Simulation summary

| compound | space group | system | functional | remark | result | observed |
|---|---|---|---|---|---|---|
| Co3DyB2 | P6/mmm | - | PBEsol+U | - | magnetic moment 0.83 μB/atom | saturation moment per atom 1.573 μB (magnetization at 4.2 K up to 7 T) |
| Ga2ZnCu2S5 | Cm | - | r²SCAN | - | volume 18.8 Å³/atom | - |
| Au4LaBa3 | P4/mmm | - | r²SCAN | - | lattice constant a 3.917 Å; lattice constant c 15.85 Å; density 9.139 g/cm³; mean distance to the nearest neighbour 3.335 Å | - |
| TaNi2Si2 | I4/mmm | - | GGA-PBEsol | - | elastic constant C33 337.5 GPa; elastic constant C44 90.72 GPa; Poisson's ratio (Hill average) 0.330; longitudinal speed of sound in a polycrystal 5.937 km/s; transverse speed of sound in a polycrystal 2.992 km/s; elastic Debye temperature 429.4 K | - |
| AsOF | Cc | +2% biaxial strain in the (100) plane | rVV10 | - | electron effective mass 0.76 m_e | - |
| HfAsO4F | C2/m | - | HSEsol | - | calculated band gap 6.64 eV | - |
| In4SeS | R-3m | at 1 GPa | r²SCAN | - | calculated band gap 0.00 eV | - |
| Cu3Au-type SnPt3 | - | +2% uniaxial strain along [111] | HSE | - | volume 16.3 Å³/atom | unstrained SnPt3 (Pm-3m): volume 16.00 Å³/atom (diffraction) |
| Ag4Ni3Mo | R3m | - | PET-OMat-S (machine-learned potential) | - | elastic constant C44 40.05 GPa; Poisson's ratio (Hill average) 0.378; longitudinal speed of sound in a polycrystal 4.316 km/s; transverse speed of sound in a polycrystal 1.909 km/s; elastic Debye temperature 260.9 K | - |
| LiPt8 | I4/mmm | - | r²SCAN | - | bulk modulus 242 GPa | - |
| C3H9ClSi | P21/m | at 4 GPa | GLLB-SC | - | calculated band gap 9.57 eV | - |
| In2GaAlN4 | Imm2 | - | HSE | - | volume 13.2 Å³/atom | - |
| Zn2Hg3S5 | R3m | +2% biaxial strain in the (11-20) plane | Stillinger-Weber (force field) | - | energy relative to the unstrained cell 6.614 meV/atom; mean in-plane stress, positive in tension 2.222 GPa | - |
| Ga3Au5 | P4/mmm | - | r2SCAN-L | - | density of states within about 0.2 eV of the Fermi level 0.307 states/eV per atom | - |
| Ba2CuO3 | Immm | -2.4% uniaxial strain along [010] | r²SCAN | - | longest distance from Cu to its first shell of neighbours 2.008 Å; mean transverse strain 0.724 % | - |
| GaCu2AgS4 | Pmn21 | -3% uniaxial strain along [001], other dimensions held | BLYP | - | calculated band gap 0.00 eV | - |
| NiMg3O4 | Cmmm | - | r2SCAN+rVV10 | doubtful | electron effective mass 1.85 m_e | - |
| LuSbO4 | I41/amd | - | SCAN | - | volume 14.0 Å³/atom | - |
| Mg2Pt3Fe | P4/mmm | - | HSE | - | calculated band gap 0.00 eV | - |
| K2GeBr6 | I4/m | - | r²SCAN | - | formation energy -1.34 eV/atom | - |
| La5CSe4 | I4 | - | GGA-PBEsol | - | bulk modulus 76 GPa | - |
| In3Sb2Te | P63/mmc | on the lattice of Sc3Sb2Te | r²SCAN | - | density of states within about 0.4 eV of the Fermi level 0.367 states/eV per atom | - |
| Au2CuIn | P4/mmm | - | MACE-MPA-0 (machine-learned potential) | - | formation energy -0.08 eV/atom | - |
| Al6Pd2CaSr | Amm2 | - | PET-OMat-S (machine-learned potential) | - | lowest optical phonon at the zone centre (negative if imaginary) 76.58 cm⁻¹ | - |
| AgEuTeF | P4/nmm | +3% uniaxial strain along [110] | mBEEF | - | magnetic moment 1.75 μB/atom | - |
| CuPtBa2 | R3m | -2.25% biaxial strain in the (0001) plane | PET-OMat-S (machine-learned potential) | - | volume 36.2 Å³/atom | - |
| HfRh4Ag2Si | P4/mmm | on the lattice of HfRh4Zn2Si | HSE | - | calculated band gap 0.00 eV | - |
| Au | Fm-3m | -0.75% biaxial strain in the (111) plane | HSEsol | - | calculated band gap 0.00 eV | unstrained Au (Fm-3m): band gap 0 eV (a metal, no gap) |
| GaPdSc | Pnma | - | SCAN+rVV10 | - | volume 16.9 Å³/atom | - |
| C16H4Br4N4 | P-1 | +1.2% biaxial strain in the (100) plane | HSE06+D3 | - | calculated smallest direct gap 2.361 eV; hole mass (harmonic mean over directions) 1.300 m_e; energy relative to the unstrained cell 0.168 meV/atom; mean in-plane stress, positive in tension 0.255 GPa | - |
| B6P3BiSb2 | P3m1 | - | MACE-MPA-0 (machine-learned potential) | - | elastic constant C44 57.28 GPa; Poisson's ratio (Hill average) 0.320; longitudinal speed of sound in a polycrystal 6.309 km/s; transverse speed of sound in a polycrystal 3.245 km/s; elastic Debye temperature 435.0 K | - |
| Zr2TaS5Te | Cm | +1% biaxial strain in the (001) plane | r2SCAN+D3(BJ) | - | density of states within about 0.2 eV of the Fermi level 0.385 states/eV per atom; energy relative to the unstrained cell 2.095 meV/atom; mean in-plane stress, positive in tension 1.438 GPa | - |